{"compound": "Ca3Sn2PbHg3O6Cl6", "space_group": "Cm", "method": "HSE06", "calculated band gap [eV]": 3.2}
{"compound": "monoclinic Ta3Zr2Ge4 (100) surface", "space_group": "P2_1/c", "system": "t_film = 13.0 Å", "method": "HSE12", "calculated band gap [eV]": 0.0}
{"compound": "cubic Cu2YMg", "space_group": "Fm-3m", "method": "HSE06", "calculated band gap [eV]": 0.0}
{"compound": "Cs2RuF2I2Br2", "space_group": "Fmmm", "method": "mBEEF", "calculated band gap [eV]": 1.0}
{"compound": "cubic InNaFr2F6", "space_group": "Fm-3m", "method": "HISS", "calculated band gap [eV]": 8.3}
{"compound": "tetragonal Pt2Ti2Mg (100) surface", "space_group": "P4/mbm", "system": "t_film = 3.8 Å", "method": "HSE06", "calculated band gap [eV]": 0.0}
{"compound": "SrZn2Ge2", "space_group": "P4/nmm", "method": "HSE12s", "calculated band gap [eV]": 0.0, "experimental value": "SrZn2Ge2 (I4/mmm): band gap = 0 eV (metallic, no gap)"}
{"compound": "tetragonal In3AuTi4 (110) surface", "space_group": "P4/mmm", "system": "t_film = 10.4 Å", "method": "HISS", "calculated band gap [eV]": 0.0}
{"compound": "Ag2SnSTe2", "space_group": "Cmc21", "system": "(100) surface, 19.9 Å film", "method": "HSE06", "calculated band gap [eV]": 0.9}
{"compound": "tetragonal Co2MoTi3 (101) surface", "space_group": "P4/mmm", "system": "t_film = 8.6 Å", "method": "HSE06", "calculated band gap [eV]": 0.0}
{"compound": "Mg2SeI2", "space_group": "R-3m", "method": "HSE12", "calculated band gap [eV]": 3.8}
{"compound": "orthorhombic AgPS (100) surface", "space_group": "Pnma", "system": "t_film = 17.7 Å", "method": "LDA", "calculated band gap [eV]": 0.0}
{"compound": "rhombohedral Mo3N2 (10-11) surface", "space_group": "R-3m", "system": "t_film = 4.9 Å", "method": "HSE12s", "calculated band gap [eV]": 0.0}
{"compound": "rhombohedral ZnSrO2 (11-20) surface", "space_group": "R-3m", "system": "t_film = 7.6 Å", "method": "r2SCAN", "calculated band gap [eV]": 2.7, "experimental value": "ZnSrO2 (Pnma): band gap = 3.95 eV (nanostructure, optical absorption edge)"}
{"compound": "tetragonal Co4Ir3 (001) surface", "space_group": "I4/mmm", "system": "t_film = 12.2 Å", "method": "PBEsol+DMFT", "calculated band gap [eV]": 0.0}
{"compound": "cubic RhZrAs (110) surface", "space_group": "F-43m", "system": "t_film = 10.7 Å", "method": "HSE06", "calculated band gap [eV]": 0.5}
{"compound": "tetragonal Al4Pd5Ta (101) surface", "space_group": "P4/mmm", "system": "t_film = 11.6 Å", "method": "HSE12s", "calculated band gap [eV]": 0.0}
{"compound": "tetragonal ZnMgFe4Mn2N2", "space_group": "I4/mmm", "method": "HSEsol", "calculated band gap [eV]": 0.0}
{"compound": "tetragonal Hf3Si2 (101) surface", "space_group": "P4/mbm", "system": "t_film = 9.6 Å", "method": "rev-vdW-DF2", "calculated band gap [eV]": 0.0}
{"compound": "orthorhombic GaAlSiO5", "space_group": "Cmc2_1", "method": "DD-r2SCANH", "calculated band gap [eV]": 7.9}
{"compound": "TlCO2H", "system": "(001) film, about 9 Å thick, with S for the outermost O", "method": "optB88-vdW", "calculated band gap [eV]": 2.2}
{"compound": "tetragonal MnBaPF", "space_group": "P4/nmm", "method": "PBEsol", "calculated band gap [eV]": 0.0}
{"compound": "orthorhombic CoAsS (010) surface", "space_group": "Pmn2_1", "system": "t_film = 13.6 Å", "method": "HISS", "calculated band gap [eV]": 0.0, "experimental value": "bulk CoAsS (cobaltite, Pca21): band gap = 0.5 eV"}
{"compound": "tetragonal PtLa3Te2 (100) surface", "space_group": "I4/mmm", "system": "t_film = 4.5 Å", "method": "HSE06", "calculated band gap [eV]": 0.0}
{"compound": "TiNb3C2N2", "space_group": "I4/mmm", "method": "PBEsol", "calculated band gap [eV]": 0.0}
{"compound": "ferruccite (NaBF4)", "space_group": "Cmcm", "system": "(100) face, t_film = 10.2 Å", "method": "HSE06@PBE", "calculated band gap [eV]": 10.2}
{"compound": "hexagonal Al5Ga (11-20) surface", "space_group": "P-6m2", "system": "t_film = 5.7 Å", "method": "PBEsol", "calculated band gap [eV]": 0.0}
{"compound": "tetragonal Zn4Ag (110) surface", "space_group": "I4/m", "system": "t_film = 13.0 Å", "method": "r2SCAN", "calculated band gap [eV]": 0.0}
{"compound": "hexagonal Ni5Ir (10-10) surface", "space_group": "P-62m", "system": "t_film = 11.3 Å", "method": "r2SCAN", "calculated band gap [eV]": 0.0}
{"compound": "orthorhombic Cu2Sr3Ge3 (001) surface", "space_group": "Cmcm", "system": "t_film = 7.9 Å", "method": "r2SCAN+rVV10", "calculated band gap [eV]": 0.0}
{"compound": "trigonal Ga2Au2ScY (11-20) surface", "space_group": "P-3m1", "system": "t_film = 8.8 Å", "method": "optB86b-vdW", "calculated band gap [eV]": 0.0}
{"compound": "V9W", "space_group": "P21/m", "method": "HSE06", "calculated band gap [eV]": 0.0}